DFT results

As measured, C (P63/mmc) has a volume of 8.82 Å³/atom (diffraction). r²SCAN+rVV10 predicts that graphite (C) in P6$_3$/mmc has a volume per atom of 9 Å3/atom.